First-principles data

According to hybrid DFT (HSE06), LiSiSe2 (P-1) has a calculated band gap of 2.78 eV. At the hybrid DFT (HSE06) level, GaAs2O6 (P63) shows a calculated band gap of 4.21 eV. At the hybrid DFT (HSE06) level, GaNb4Se8 (R3m) shows a calculated band gap of 0.76 eV. In experiments on GaNb4Se8 (cubic lacunar spinel (high-temperature phase), F-43m), the band gap is 0.12 eV (single crystal, four-probe dc resistivity). According to DD-RSH-CAM with spin-orbit coupling, BaMgO2 (P3121) has a calculated band gap of 6.34 eV.